DFT results

## BST50 in No. 123, +1% uniaxial strain along [001], other dimensions held
PBE results
calculated VBM–CBM gap: 1.7 eV
experiment: Ba0.5Sr0.5TiO3 (alloy, Pm-3m): optical gap = 3.96 eV (film)

## LaSn₂Pb in No. 123
PBE results
calculated VBM–CBM gap: 0.0 eV

## w-BN in P63mc, -1.6% biaxial strain in the (11-20) plane
PBE results
calculated VBM–CBM gap: 5.2 eV
experiment: unstrained BN (hexagonal, P63/mmc): band gap = 6.4 eV (approximate)

## In₂SeS in No. 160
PBE+D3(BJ) results
calculated VBM–CBM gap: 0.4 eV

## Hg₂SeTe in No. 115
PBE0 results
remark: doubtful: the k-mesh, or the interpolation on it, may be too coarse
calculated VBM–CBM gap: 0.0 eV

## WTi₃Se₅TeS₂ in No. 156
GFN1-xTB (tight binding) results
remark: doubtful: it relaxed to a cell whose proportions differ from the given one's by over 8%
calculated VBM–CBM gap: 0.0 eV

## aluminum antimonide in No. 123
LDA results
calculated VBM–CBM gap: 0.0 eV
experiment: AlSb (F-43m): band gap = 1.65 eV (indirect)

## AlBN₂ in No. 8, +1.5% uniaxial strain along [010]
PBE results
calculated VBM–CBM gap: 2.5 eV

## WSeTe in No. 156, -2.4% biaxial strain in the (0001) plane
HSE06@PBE results
calculated VBM–CBM gap: 0.9 eV

## MgZnSe₂ in No. 160, at 4.5 GPa
PBE0@PBE results
calculated VBM–CBM gap: 3.7 eV

## Al₄Ga₃As₇ in No. 160, +0.75% shear strain between [1-100] and [0001]
PBE results
calculated VBM–CBM gap: 0.8 eV

## magnesium orthostannate in No. 55
AM05 results
calculated VBM–CBM gap: 2.6 eV

## NaLaZr₂O₆ in No. 225
PBE0@PBE results
calculated VBM–CBM gap: 5.5 eV

## Cd₆S₂Se₃Te in No. 157, +2.4% uniaxial strain along [0001], other dimensions held
LDA results
calculated VBM–CBM gap: 0.5 eV

## PbCdTe2 in R-3m, +2.4% uniaxial strain along [0001], other dimensions held
LDA results
calculated VBM–CBM gap: 0.0 eV

## GeBi₂S₂Te₂ in No. 160
r2SCANh results
calculated VBM–CBM gap: 1.0 eV

## thallium(I) selenide, isolated sheet
HSE06@PBE results
calculated VBM–CBM gap: 1.6 eV

## ZrAsBr, isolated sheet
PBE0@PBE results
calculated VBM–CBM gap: 3.0 eV

## HfV₃O₈ in No. 6
PW91 results
calculated VBM–CBM gap: 0.0 eV

## TaTi3Si3Ge in Pm, +1.2% shear strain between [100] and [010]
PBEsol results
calculated VBM–CBM gap: 0.0 eV

## chalcopyrite copper aluminum disulfide
PBE results
calculated VBM–CBM gap: 1.7 eV
experiment: band gap = 3.5 eV (optical absorption and thermoreflectance)

## beta-silicon nitride in No. 176, +3% uniaxial strain along [11-20]
PBE0@PBE results
calculated VBM–CBM gap: 6.5 eV
experiment: unstrained Si3N4 (amorphous): band gap = 5.0 eV (stoichiometric)

## ScGeBi3Te7 in P3m1
HSE06 results
calculated VBM–CBM gap: 1.2 eV

## K₂FCl in No. 123
PBE+D3(BJ) results
calculated VBM–CBM gap: 5.1 eV